First-principles data

- Ba2YNbO6 in Fm-3m: PBE0 theoretical smallest direct gap 5.151 eV; vs expt.: band gap 3.8 eV (powder, diffuse reflectance)
- rhombohedral SbI3 in R-3, at 2 GPa: DFT (LDA) theoretical smallest direct gap 1.836 eV; vs expt.: SbI3 (R-3) at ambient pressure: band gap 2.3 eV